First-principles data

Li2MgZnN2 (R3m) | r²SCAN+rVV10 | ΔHf: -0.6 eV atom⁻¹
Pt-In-Pb compound PtIn8Pb2 (P4/mmm, tetragonal) | r2SCAN | ΔHf: -0.1 eV atom⁻¹
aluminum thiophosphate (I222, orthorhombic) | r²SCAN+rVV10 | mean atomic volume: 24 Å^3/atom; vs measured: AlPS4 (P222): volume 23.99 Å³/atom (diffraction)
NaBa2TcH6 (P-3m1) | r2SCAN | mean atomic volume: 16 Å^3/atom
cubic lithium sulphide | r²SCAN+rVV10 | net spin moment: 0.0 μB per atom
bismuth telluride (BiTe2) (P-3m1, trigonal) | PBEsol | theoretical E_gap: 0.0 eV
Hg2CdBr6 (C222) | at 0 K, r²SCAN | maximum clamped Pockels coefficient r^S: 32.18 pm/V | largest product of refractive index cubed and clamped Pockels coefficient: 232.9 pm/V | largest clamped electro-optic figure of merit n³r/ε with ε along the field: 15.55 pm/V
MgPdAs (I4/mmm) | r²SCAN, for the best-conducting or the mean polarisation (remark: above a zero of ε1 at 0.67 eV that is too damped to count) | lowest plasmon energy (best-conducting or mean polarization): 15.64 eV